| crystal | symmetry | case | theory | remark | cell volume per atom [Å3/atom] | experiment |
|---|---|---|---|---|---|---|
| Ru1 Ta1 W2 | C2/m, monoclinic | - | LDA | - | 15.3 | - |
| Ag1 Cd3 La2 | P6̄m2, hexagonal | under an applied pressure of 1.5 GPa | SCAN | - | 25.1 | - |
| Ag1 Pt1 Y1 | Cmcm, orthorhombic | - | vdW-DF3-opt2 | - | 20.2 | - |
| Ca2Rh3Ni2B4 | Fmmm | - | r2SCAN | - | 12.8 | - |
| Au2 Cs1 Rb1 Se4 Te2 | C2, monoclinic | - | PET-OMat-S+D3(BJ) (machine-learned potential) | - | 31.4 | - |
| β-tellurium trioxide | - | -4.5% (112̄0) biaxial strain | MS-B86bl | - | 11.2 | unstrained TeO3 (R-3c): volume = 11.27 Å³/atom (diffraction) |
| Al4PAs2Sb | R3m | - | SCAN | - | 23.7 | - |
| TiMoN | P4/mmm | - | PBEsol | - | 11.7 | - |
| Sc2Cd | P63/mmc | - | SevenNet-l3i5 (machine-learned potential) | - | 23.3 | - |
| zinc metastannate | Amm2, orthorhombic | - | HSE06 | - | 16.7 | - |
| Ag1 Ba2 Cu1 | R3m, rhombohedral | -2% (112̄0) biaxial strain | MACE-MPA-0 (machine-learned potential) | - | 39.4 | - |
| barium iron tantalate | Fm3̄m, cubic | - | HISS | not the ground state | 13.1 | - |
| Ag2 Cd1 Ge1 Te4 | I4̄2m, tetragonal | - | SCAN+rVV10 | - | 31.3 | - |
| rock-salt hafnium nitride | Fm3̄m, cubic | uniaxial [111] strain of -1.2% | r2SCAN | - | 11.5 | unstrained HfN (Fm-3m): volume = 11.53 Å³/atom (diffraction) |
| C2 Nb2 Ti1 | Immm, orthorhombic | - | SOGGA | - | 12.5 | - |
| Ga1 K1 Se2 | I4/mcm, tetragonal | - | PBEsol | - | 25.5 | - |